Task: estimate the DFT (PBE) result for BiMnO3 [R3m] (-3% biaxial strain in the (11-20) plane, other dimensions held).
Answer: magnetic moment per atom 0.80 Bohr magnetons per atom
Measurements on unstrained BiMnO3 (monoclinic perovskite, C2/c) find a saturation moment per atom of 0.72 μB.

Task: estimate the DFT (PBEsol) result for trigonal ScGaAlN₃ [P3m1].
Answer: volume 9.7 A^3/atom

Q: What does DFT (PBE) give for rhombohedral RuIr₃O₈ [R3̄] (-0.8% isotropic strain within the (0001) plane)?
A: The unit cell dimension a is 6.895 Å, the length of lattice vector c is 8.554 Å, the density ρ is 11.40 g/cm³, the nearest-neighbor distance averaged over all atoms is 1.993 Å, the shortest O–neighbor distance in the first coordination shell is 1.992 Å and the largest O–ligand distance in the first coordination shell is 2.015 Å.

Task: estimate the AM05 result for LaAlGa2O6 [R3].
Answer: directional harmonic mean hole mass ⟨1/mh*⟩⁻¹ 1.957 m₀

Task: estimate the MACE-MPA-0 (machine-learned potential) result for orthorhombic GaAl₂N₃ [Cmc2₁] (-1.6% isotropic strain within the (001) plane).
Answer: strain energy per atom 7.792 meV per atom and average in-plane normal stress (+ tensile, − compressive) -7.323 GPa

Q: What does DFT (PBEsol) give for orthorhombic MoNbAg₂Al₄ [Pmm2] (-2.4% isotropic strain within the (100) plane)?
A: The volume is 15.6 A^3/atom.

Task: estimate the DFT (PBE) result for monoclinic PbNaAgSnSe₄ [C2] (at 2 GPa).
Answer: computed E_gap 0.81 eV

Task: estimate the DFT (PBE) result for orthorhombic PdNiGeSi [Pmm2].
Answer: largest Pd–ligand distance in the first coordination shell 2.861 Å

Q: What does PBE+U give for rhombohedral Tl₅CoF₈ [R3̄m]?
A: The highest spin magnetic moment among all atomic sites is 3.220 μ_B.

Q: What does GW (G0W0@PBE) give for rock-salt rubidium hydride?
A: The computed minimum direct band gap is 5.122 eV.
Experimentally, RbH (Fm-3m) has an optical gap of 4.91 eV (at an unstated temperature, by optical transmission).

Q: What does DFT (PBE) give for a two-dimensional crystal of GeGa₂Te₄?
A: The computed E_gap is 0.00 eV.

Q: What does r2SCAN meta-GGA give for trigonal Ag₂InSn [P3m1] (+1.6% biaxial strain parallel to (0001), zero out-of-plane strain) (remark: doubtful)?
A: The density of states N(E) averaged over approximately EF ± 0.2 eV is 0.359 states/eV per atom.